DFT results

Compound & Symmetry & Case & Method & Remark & Computed band gap [eV] & experiment \\
\hline
CdGa2S4 & I-4 & on the lattice of ZnGa2S4 & B1WC & - & 3.35 & unstrained CdGa2S4 (I-4): band gap 3.44 eV (298 K, direct; nature of gap disputed, absorption) \\
Eu2Fe4AsP3 & Amm2 & - & HSEsol & - & 0.00 & - \\
Ga3InP3Sb & Amm2 & - & PBEsol & - & 0.29 & - \\
GaAl3NAs3 & P3m1 & - & TASK & - & 0.69 & - \\
Pb2Sn2HgTe5 & Cm & - & LDA & - & 0.19 & - \\
CdSnO3 & P2_1/m & -1.5% uniaxial strain along [010] & r2SCAN-L & - & 1.00 & unstrained CdSnO3 (Pnma): band gap 3.0 eV (powder) \\
KH4WNS4 & I-4 & - & HISS & - & 3.25 & - \\
Ba2CrNbSO5 & I4mm & - & LAK & not the ground state & 1.68 & - \\
NaLi2Sb & Fm-3m & - & HSE06 & - & 1.22 & - \\
SnGe3Si6 & Imm2 & +3% biaxial strain in the (100) plane, other dimensions held & rev-vdW-DF2 & doubtful: the gap is so narrow that the bands may be crossed or inverted & 0.03 & - \\
TlGaAlP3 & P3m1 & on the lattice of InGaAlP3 & M06-2X & - & 3.73 & - \\
ScCu5 & F-43m & - & LDA & - & 0.00 & - \\
LiScAuAl & F-43m & on the lattice of LiScAuGa & MGGAC & - & 0.50 & - \\
Ba3Ca5Cd2 & P1 & - & HISS & - & 0.00 & - \\
2H delafossite AuAlO2 & - & - & HSE06 & - & 1.81 & - \\
BaAgZn2Ga & Imm2 & at 1 GPa & HSE06 & - & 0.00 & - \\
Mo2SSeTe2 & R3m & - & LDA & - & 0.47 & - \\
Cd5S4Se & Imm2 & - & LDA & - & 0.60 & - \\
NbIr3 & Pm-3m & - & HSE06 & - & 0.00 & - \\
Sr2Cr3As2O2 & I-4m2 & -2% biaxial strain in the (001) plane & HSE06 & - & 0.00 & - \\
Sn2PbSi5 & P-42m & - & HSE06 & - & 0.51 & - \\
NaLuO2 & P6_3/mmc & at 4 GPa & rev-vdW-DF2 & - & 3.63 & - \\
Ba4PoTe3 & Pm-3m & +2.4% biaxial strain in the (001) plane & HSE06 & - & 2.29 & - \\
Sr2Cu3AgTe4 & C222 & - & revTPSS & - & 0.50 & - \\
AgAl & P4/mmm & - & HSE06 & - & 0.00 & - \\
SrCaNi2Zn & Imm2 & on the lattice of SrCaPd2Zn & MS-PBEl & - & 0.00 & - \\
RbLi2SeCl & I4mm & - & LDA & - & 2.79 & - \\
LuYO4 & Cm & - & HSE06 & - & 5.84 & - \\
MgZn2O3 & I4/mmm & -0.8% biaxial strain in the (001) plane & HSE06 & - & 3.37 & MgZn2O3 (alloy, P63mc): band gap 3.99 eV (film, optical transmission) \\
Ge3S4Se2 & P3m1 & - & HSE06+D3(BJ) & - & 0.68 & - \\
Cd4MgSeTe4 & I-4m2 & - & r²SCAN & - & 1.37 & - \\
YAl3C3 & P6_3/mmc & - & evGW@r2SCAN & - & 0.60 & - \\